ordered CdSe0.5Te0.5 (P3m1), +1.6% isotropic strain within the (0001) plane; PET-OMat-S (machine-learned potential); E_strained − E_unstrained 3.533 meV atom⁻¹; average in-plane stress (tensile positive) 1.048 GPa
rock-salt ScN (Fm-3m); PET-MAD-S 1.6 (machine-learned potential); cell volume per atom 11.2 Å^3/atom [experiment: volume = 11.46 Å³/atom (diffraction)]
In3AlP2As2 (Pmm2), -1.5% isotropic strain within the (001) plane; GGA-PBE; cell volume per atom 26.0 Å^3/atom
B2 TiRu (Pm-3m), +0.8% isotropic strain within the (110) plane; GGA-PBE; DOS within ~0.2 eV of EF 0.275 states/eV per atom; Fermi velocity averaged over the Fermi surface 6.257 10⁵ m/s; E_strained − E_unstrained 1.996 meV atom⁻¹; average in-plane stress (tensile positive) 2.730 GPa